DFT results

VWCN (Pmn21) / PET-MAD-S 1.6 (machine-learned potential) / volume 9.6 Å³/atom
La2PtAuAl6 (Cm), at 4 GPa / DFT-PBEsol / volume 19.6 Å³/atom
cubic perovskite PbSnO3 / DFT (LDA) / volume 13.1 Å³/atom; vs measured: PbSnO3 (Fd-3m): volume 15.39 Å³/atom (diffraction)
AuTe2I (Pmma), -0.8% uniaxial strain along [010] / DFT (r2SCAN) / volume 31.8 Å³/atom; vs measured: unstrained AuTe2I (Pmma): volume 30.24 Å³/atom (diffraction)
Mg2ZnO3 (P-3m1), -0.8% uniaxial deformation along [0001] / rigid-ion Morse (force field) / volume 9.3 Å³/atom
Y2In3BN6 (Pmm2), at 4 GPa / PET-OMAD-S (machine-learned potential) / volume 12.3 Å³/atom
Zr4MoN5 (R-3m) / DFT-PBEsol / volume 11.4 Å³/atom
Mg6ZnS7 (R-3m), -1% uniaxial deformation along [0001] / PET-OMat-S+D3(BJ) (machine-learned potential) / volume 16.8 Å³/atom
GeSiO4 (C2221) / DFT (LDA) / volume 13.2 Å³/atom
cubic BaZrO3 / PET-OMAD-S (machine-learned potential) / volume 14.6 Å³/atom; vs measured: volume 14.73 Å³/atom (diffraction)
Sc12MnCoTe4 (P-62m), biaxial ε_∥ = +1.5%, (0001) plane / DFT-PBEsol / volume 21.3 Å³/atom
In3N2Sb (I-4m2) / DFT-PBE / volume 21.6 Å³/atom